{"formula": "AlGa2InP4", "sg": "P-42m, No. 111", "case": "(001) biaxial strain, ε = -0.5%", "xc": "PET-OMAD-S+D3(BJ) (machine-learned potential)", "ΔE vs. the undeformed cell [meV per atom]": 0.340, "avg. in-plane stress (+ = tension) [GPa]": -0.533}
{"formula": "Al2BaBi2O7", "sg": "R32, No. 155", "case": "(0001) biaxial strain, ε = +1.5%", "xc": "DFT-PBEsol", "remark": "without LO-TO splitting", "highest Γ-point phonon frequency [cm-1]": 928}
{"formula": "MgO2Zn", "sg": "P4/nmm, No. 129", "case": "under 2 GPa", "measured": "MgO2Zn (alloy, P63mc): band gap 4.5 eV (film)", "xc": "r2SCAN0", "calculated min. direct gap [eV]": 6.071}
{"formula": "CsSbSn", "sg": "R3m, No. 160", "case": "at the lattice parameters of RbSnSb", "xc": "mBEEF", "calculated E_gap [eV]": 0.42}
{"formula": "ClHLu", "sg": "R-3m, No. 166", "xc": "HSE06+D3(BJ)", "enthalpy of formation [eV/atom]": -1.58}
{"formula": "Al4Ga2LaPd", "sg": "P4/mmm, No. 123", "xc": "optB86b-vdW", "electronic DOS in a window of about ±0.2 eV centered on the Fermi energy [states/eV per atom]": 0.245}
{"formula": "C3Si2Zr", "sg": "Imm2, No. 44", "xc": "DFT-PBEsol", "bulk modulus K [GPa]": 187}
{"formula": "In2NiPd", "sg": "P4/mmm, No. 123", "xc": "DFT-PBEsol", "electronic DOS in a window of about ±0.2 eV centered on the Fermi energy [states/eV per atom]": 0.401, "mean Fermi speed [10⁵ m/s]": 7.865}
{"formula": "Cl5Cs2ISn2", "sg": "Amm2, No. 38", "case": "(001) biaxial strain, ε = -2%", "xc": "DFT (r2SCAN)", "volume [Å^3/atom]": 36.5}
{"formula": "Ca2LaNbO6", "sg": "R3, No. 146", "case": "(0001) biaxial strain, ε = +2%", "xc": "HSE06+BSE", "remark": "doubtful", "binding energy of the lowest zero-momentum exciton [eV]": 1.152, "first bright exciton energy EX [eV]": 4.568, "RI at 589 nm (incl. excitons)": 2.145}
{"formula": "MgSSe4Zn4", "sg": "I-4m2, No. 119", "case": "uniaxial strain ε = -2% along [001]", "xc": "vdW-DF3-opt2", "volume [Å^3/atom]": 22.7}
{"formula": "CdHgS2", "sg": "R3m, No. 160", "xc": "DFT (r2SCAN)", "remark": "without LO-TO splitting", "highest Γ-point phonon frequency [cm-1]": 291}
{"formula": "MnO6Pd3", "sg": "Cmmm, No. 65", "xc": "HISS", "net magnetic moment μ [μB/atom]": 0.50}
{"formula": "CMgN2", "sg": "P63/mmc, No. 194", "case": "uniaxial strain ε = -1.2% along [1-100]", "xc": "HSE06+BSE", "binding energy of the lowest zero-momentum exciton [eV]": 1.228, "RI at 589 nm (incl. excitons)": 1.931}
{"formula": "CoPd2RuSi2", "sg": "P-4m2, No. 115", "xc": "HSE12s", "remark": "doubtful", "volume [Å^3/atom]": 13.7}
{"formula": "B4V3", "sg": "Immm, No. 71", "measured": "volume 8.52 Å³/atom (diffraction)", "xc": "hybrid DFT (HSE06)", "volume [Å^3/atom]": 8.3}